C2H6ClN3OS (P21/c): theory against experiment

Volume: experiment: 10.94 Å³/atom (120 K, diffraction) | calculated: r²SCAN+rVV10 10.63 Å³/atom